LDA gives CsRbTe in P4/nmm, #129 a volume per atom of 48.8 Å^3/atom.
HISS predicts that CaCu₄P₂ in R3̄m, #166 (under biaxial strain of +1% in the (0001) plane) has a DOS near EF (about ±0.2 eV) of 0.058 states/eV per atom, an elastic strain energy of 2.090 meV per atom and a mean in-plane stress σ∥ (positive = tensile) of 2.308 GPa.
Experimentally, CaSnN2 (R-3m) has a band gap of 2.3 eV (UV-vis diffuse reflectance). HSE06 predicts that CaSnN2 in I-42d has a computed Eg (direct) of 2.336 eV.
PBE0 predicts that Rb₂K₂BeAs₂ in R3̄m, #166 has a volume per atom of 36.8 Å^3/atom.
r2SCAN+D3(BJ)-ATM gives Y₃LuO₈ in Cm, #8 a mean electronic dielectric constant ε∞ of 3.898 and a long-wavelength refractive index n∞ averaged over polarisation directions of 1.974.
PBEsol predicts that B₂NP in P4̄m2, #115 (under biaxial strain of -1% in the (001) plane) has a computed Eg (direct) of 0.279 eV.
When unstrained CdGeP2 (chalcopyrite, I-42d) is measured, the band gap is 1.8 eV (298 K). PBE0 predicts that cadmium germanium phosphide chalcopyrite (under biaxial strain of +0.5% in the (001) plane) has a computed Eg (direct) of 2.293 eV, an elastic strain energy of 0.360 meV per atom and a mean in-plane stress σ∥ (positive = tensile) of 0.512 GPa.
r2SCAN gives antimony (Sb) in P4/mmm, #123 a DOS near EF (about ±0.4 eV) of 0.465 states/eV per atom and an ω_max(Γ) of the simulation cell of 92.53 cm^-1.
PBE0 gives MgZrIrAl in F-43m a computed band gap of 2.12 eV.
vdW-DF-cx predicts that germanium(II) oxide (GeO) in Fm3̄m, #225 has a volume per atom of 13.1 Å^3/atom.
HSE06 gives NbRu₃Si₄ in R3, #146 a computed band gap of 0.00 eV.
PET-MAD-S 1.6 (machine-learned potential) gives In₄NAs₂Bi in P3m1, #156 a Hill shear modulus of 18.48 GPa, a Young's modulus (Voigt–Reuss–Hill average) of 49.92 GPa, a c11 of 76.29 GPa, a c12 of 45.88 GPa, a c13 of 38.83 GPa and a c33 of 104.5 GPa.
PBEsol gives Y₂VAsO₈ in I4̄m2, #119 a volume per atom of 13.1 Å^3/atom.
HSE06 predicts that BeAg₂SnTe₄ in I4̄2m, #121 (remark: doubtful) has a computed Eg (direct) of 0.320 eV.
r2SCAN gives AuGeP₂ in I4̄2d, #122 a density ρ of 6.644 g/cm^3, an average nearest-neighbour interatomic distance of 2.367 Å, a lattice parameter along the a axis of 5.566 Å, a cell length c of 10.70 Å and an average distance from the Au site to its 4 nearest neighbors of 2.406 Å.
TPSSh gives GeSi₄C₅ in P3m1, #156 a computed Eg (direct) of 3.492 eV.
PBEsol+SOC gives Ta₂V₂WFe in P4mm, #99 a DOS near EF (about ±0.2 eV) of 0.732 states/eV per atom, a max. atomic spin moment ms of 0.972 μB and a maximum on-site orbital magnetic moment (absolute value) of 0.037 μB.
SevenNet-0 (machine-learned potential) predicts that Mo₂CGe in R3m, #160 (remark: without LO-TO splitting) has a highest phonon wavenumber at q = 0 (without LO–TO splitting) of 571 cm^-1.
AM05 predicts that Pd3AgCu2 in P-3m1 has a computed band gap of 0.00 eV.
PBEsol predicts that Cs6AgAu3I2 in I4mm has a ΔEf of -0.61 eV atom⁻¹.
PBEsol gives PtAuCuZn in Pmmm, #47 a bulk elastic modulus of 189 GPa.
Measurements on BaGa2As2 (phase not stated) find a density of 5.53 g/cm³ (200 K, calculated from X-ray cell). r2SCAN gives BaGa₂As₂ in R3̄m, #166 a lattice parameter along the a axis of 4.130 Å, a cell length c of 26.45 Å, a density ρ of 5.440 g/cm^3 and an average nearest-neighbour interatomic distance of 2.656 Å.
rev-vdW-DF2 gives Cd₂ScPd₂ in C2/m, #12 a DOS near EF (about ±0.2 eV) of 0.485 states/eV per atom.
PBEsol+D3(BJ) gives Ga₂Se₅ in I4/m, #87 an electron effective mass of 0.22 m_0.
HSE06 gives ScB3N4 in P-4m2 (on the lattice of AlB3N4) a computed Eg (direct) of 2.510 eV.
rVV10 predicts that Ta₂TiIr in Fm3̄m, #225 has a volume per atom of 16.7 Å^3/atom.
r2SCAN predicts that HfNb₂AlC₄ in Pmmm, #47 has a λe-ph of 0.705 and an electron mean free path (EMFP) at room temperature of 4.883 nm.
PBEsol gives Ti5CN4 in P-6m2 (remark: without LO-TO splitting) a highest phonon wavenumber at q = 0 (without LO–TO splitting) of 651 cm^-1.
HSE06 gives SrRhNi in Imma, #74 (cell parameters taken from CaRhNi) a computed band gap of 0.00 eV.
rVV10 gives Au₂P₂TeSe₃ in P1, #1 a volume per atom of 25.6 Å^3/atom.
PBEsol gives Sc₂BiSb₅S₁₂ in P1, #1 (remark: doubtful) an electron effective mass of 0.63 m_0.
HSE06 gives CrZrAs₂ in P3̄m1, #164 a ΔEf of -0.87 eV atom⁻¹.